Computed values

Crystal; Symmetry; Theory; Volume [Å³ per atom]; observed
PdF4; Fdd2; r²SCAN; 12.5; volume 12.57 Å³/atom (diffraction)
CaZrO3; R3c; r²SCAN; 13.2; CaZrO3 (Pm-3m): volume 12.99 Å³/atom (diffraction)